Simulation summary

crystal & symmetry & system & theory & remark & result & experimental value \\
\hline
orthorhombic LaNiAl2 & No. 63 & - & r2SCAN & - & density 5.263 g/cm³; mean distance to the nearest neighbour 2.586 Å; lattice constant a 4.079 Å; lattice constant b 11.23 Å; lattice constant c 6.930 Å; mean distance from the La site to its 13 nearest neighbours 3.347 Å & - \\
monoclinic BiSb3Se6 & No. 8 & - & rVV10 & doubtful: the gap is so narrow that the bands may be crossed or inverted & computed band gap 0.05 eV & - \\
monoclinic Ag2Ga2STe3 & No. 5 & - & HSE06 & - & computed smallest direct gap 1.372 eV & - \\
Mn2CoSn & F-43m & +1% biaxial strain in the (111) plane & HSE06 & doubtful: the run may have ended in a false, metastable or unconverged electronic or spin state & net magnetic moment 2.28 μB per atom & unstrained Mn2CoSn (F-43m): saturation moment per atom 0.745 μB (polycrystal, 5 K, SQUID) \\
rhombohedral Al2PSb & No. 160 & at a pressure of 1 GPa & LDA & doubtful: the result may owe much to the strain of another method's geometry & computed smallest direct gap 0.343 eV & - \\
tetragonal WFe2Ni & No. 139 & - & PET-OMat-S (machine-learned potential) & - & lowest optical phonon at the zone centre (negative if imaginary) 148.7 cm⁻¹ & - \\
trigonal In2GaAlP4 & No. 156 & at a pressure of 6 GPa & PET-MAD-S 1.6 (machine-learned potential) & - & volume 21.4 Å³ per atom & - \\
hexagonal CsNaTe & No. 187 & - & PBEsol & without LO-TO splitting & highest zone-center phonon frequency 186 cm⁻¹ & - \\
trigonal Ga6Se5S & No. 156 & at a pressure of 6 GPa & HISS & - & computed band gap 1.71 eV & - \\
triclinic GaPOSe3 & No. 1 & - & r2SCAN & doubtful & mean electron effective mass 0.93 electron masses & - \\
orthorhombic TiMo2Al & No. 40 & - & r2SCAN & - & resistivity at 300 K 104.8 μΩ cm & - \\
BaSrPt2Ge6 & Amm2 & - & SOGGA & - & density of states within about 0.2 eV of the Fermi level 0.317 states/eV per atom & - \\
tetragonal AuAg & No. 129 & - & PBEsol & - & volume 16.8 Å³ per atom & - \\
tetragonal YRu2GeP & No. 107 & - & AM05 & - & formation energy -0.92 eV per atom & - \\
orthorhombic BaSi6N8O & No. 44 & (001)-plane biaxial strain: -3.6%, cell clamped out of plane & PBEsol & without LO-TO splitting & highest zone-center phonon frequency 1198 cm⁻¹ & - \\
Fe7Al2 & P-3m1 & - & MEAM (force field) & - & lowest optical phonon at the zone centre (negative if imaginary) 105.4 cm⁻¹ & - \\